Computed values

YZn5 [F-43m] by DFT-r2SCAN => density 6.790 g/cm³, mean distance to the nearest neighbour 2.764 Å, lattice constant a 7.409 Å, mean distance from the Zn site to its first shell of neighbours 2.814 Å
CdBe7S5Se3 [P3m1] by PET-OMat-S+D3(BJ) (machine-learned potential) => volume 16.2 Å³/atom
CsHF [C2/m], at 1.5 GPa by DFT-PBEsol (remark: without LO-TO splitting) => highest zone-center phonon frequency 3958 cm-1
Ag2CdGeS4 [I-42m], uniaxially strained by -2% along [100] by B3LYP => calculated smallest direct gap 1.929 eV; vs lab value: unstrained Ag2CdGeS4 (Pna21): optical gap 2.32 eV (at an unstated temperature, by diffuse reflectance spectroscopy)
LaPtSb [F-43m] by DFT-r2SCAN => bulk modulus 93 GPa
Cs4Sn3PbSb4 [P3m1] by DFT-PBEsol => lowest optical phonon at the zone centre (negative if imaginary) 31.54 cm⁻¹
TlInCd2F4Cl2 [I4mm], at p = 1 GPa by r2SCAN-L => volume 20.8 Å³/atom
KTlI2 [R3m] by DFT-PBEsol => bulk modulus 15 GPa